Task: estimate the vdW-DF-cx result for a two-dimensional structure of monoclinic InBi4SbTe9 (#8) (thickness 1 layer).
Answer: calculated smallest valence-to-conduction band gap at the same k-point 0.881 eV

Q: What does DFT-r2SCAN give for the (001) surface of LiGaO2 (I41/amd) (10.7 Å film)?
A: The calculated smallest valence-to-conduction band gap at the same k-point is 2.749 eV.
Measurements on bulk LiGaO2 (Pna21) find a band gap of 5.6 eV (powder, optical band gap).

Q: What does rev-vdW-DF2 give for a two-dimensional structure of rhombohedral GeBi2Se2Te2 (#160) (thickness 1 layer)?
A: The calculated smallest valence-to-conduction band gap at the same k-point is 0.889 eV.

Task: estimate the HSE06@PBE result for a (100)-oriented orthorhombic Zn2HgS2Se surface (#44) (5.9 Å slab).
Answer: calculated smallest valence-to-conduction band gap at the same k-point 2.651 eV

Task: estimate the DFT (LDA) result for the (110) surface of InN (F-43m) (8.9 Å film).
Answer: calculated smallest valence-to-conduction band gap at the same k-point 0.449 eV
Experiment gives bulk InN (zincblende, F-43m) a band gap of 0.61 eV (direct).

Task: estimate the DFT-PBE result for a (110)-oriented chalcopyrite AlCuS2 surface (3.8 Å slab).
Answer: calculated smallest valence-to-conduction band gap at the same k-point 2.770 eV
In the lab, bulk AlCuS2 (I-42d) shows a band gap of 3.5 eV (optical absorption and thermoreflectance).

Task: estimate the PBE0@PBE result for a (100)-oriented tetragonal ZrO2 surface (#137) (9.0 Å slab).
Answer: calculated smallest valence-to-conduction band gap at the same k-point 5.717 eV
When ZrO2 (tetragonal, P42/nmc) is measured, the smallest direct gap is 5.87 eV (film, nanostructure, 5 nm layers in Al2O3 nanolaminate, Al2O3 absorption subtracted, optical transmission and reflection).

Q: What does PBE+D3(BJ) give for a two-dimensional structure of rhombohedral SnPbBr6 (#146) (2L)?
A: The calculated smallest valence-to-conduction band gap at the same k-point is 1.728 eV.

Task: estimate the DFT-HSE06 result for a (10-10)-oriented trigonal Sn3SeTe2 surface (#164) (11.3 Å slab) (remark: doubtful: the step to a band edge, which was taken from another method's bands, may not hold here).
Answer: calculated smallest valence-to-conduction band gap at the same k-point 0.335 eV

Q: What does DFT-HSE06 give for trigonal AlGaNP (#156)?
A: The calculated smallest valence-to-conduction band gap at the same k-point is 0.266 eV.

Task: estimate the HSE06@PBE result for a (11-20)-oriented rhombohedral NaNCO surface (#160) (5.2 Å slab).
Answer: calculated smallest valence-to-conduction band gap at the same k-point 5.694 eV

Task: estimate the PBE0@PBE result for a two-dimensional structure of alpha-PtO2 (#186) (5L).
Answer: calculated smallest valence-to-conduction band gap at the same k-point 4.185 eV

Task: estimate the DFT-PBE result for a (010)-oriented orthorhombic Al3P2As surface (#44) (17.6 Å slab).
Answer: calculated smallest valence-to-conduction band gap at the same k-point 1.586 eV

Task: estimate the DFT-PBE result for alpha-PbO2-type GeO2 (#60).
Answer: calculated smallest valence-to-conduction band gap at the same k-point 2.046 eV
In the lab, GeO2 (rutile, P42/mnm) shows a band gap of 4.68 eV (10 K, optical absorption).

Q: What does HSE06@PBE give for monoclinic GaInO3?
A: The calculated smallest valence-to-conduction band gap at the same k-point is 3.106 eV.
As measured, it has a band gap of 3.3 eV (β-Ga2O3 type, approximate).

Task: estimate the DFT-r2SCAN result for a (010)-oriented monoclinic SnSrS2 surface (#14) (5.8 Å slab).
Answer: calculated smallest valence-to-conduction band gap at the same k-point 2.160 eV

Task: estimate the PBE0@PBE result for monoclinic Be3MgO4 (#8).
Answer: calculated smallest valence-to-conduction band gap at the same k-point 7.996 eV

Q: What does HSE03 give for a (10-10)-oriented wurtzite AlAs surface (#186) (10.5 Å slab)?
A: The calculated smallest valence-to-conduction band gap at the same k-point is 2.201 eV.
Experimentally, bulk AlAs (F-43m) has a smallest direct gap of 3.1 eV.

Task: estimate the DFT-r2SCAN result for orthorhombic Na2SeO4 (#70).
Answer: calculated smallest valence-to-conduction band gap at the same k-point 4.344 eV

Task: estimate the PBE0@PBE result for a two-dimensional structure of rhombohedral InSe (#160) (thickness 1 layer).
Answer: calculated smallest valence-to-conduction band gap at the same k-point 3.122 eV
Experiment gives bulk InSe (rhombohedral, R3m) a smallest direct gap of 1.35 eV.

Task: estimate the HSE06@PBE result for a (11-20)-oriented hexagonal ZnTe surface (#186) (12.8 Å slab).
Answer: calculated smallest valence-to-conduction band gap at the same k-point 2.707 eV
Measurements on ZnTe (P63mc) find an optical gap of 3.13 eV (nanostructure, 1.5 nm, (11-20) face, UV-Vis absorption).

Q: What does HSE06@PBE give for orthorhombic ordered Ge0.25Si0.75O2 (#71)?
A: The calculated smallest valence-to-conduction band gap at the same k-point is 5.504 eV.

Q: What does PBEsol+D3(BJ) give for a (10-10)-oriented 2H-AlN surface (8.1 Å slab)?
A: The calculated smallest valence-to-conduction band gap at the same k-point is 2.615 eV.
Measurements on bulk AlN (P63mc) find a band gap of 6.0 eV (direct).

Q: What does PBE+D3(BJ) give for a (11-20)-oriented wurtzite LiCl surface (13.7 Å slab)?
A: The calculated smallest valence-to-conduction band gap at the same k-point is 5.832 eV.
In experiments on bulk LiCl (NaCl structure, Fm-3m), the band gap is 9.5 eV (approximate value).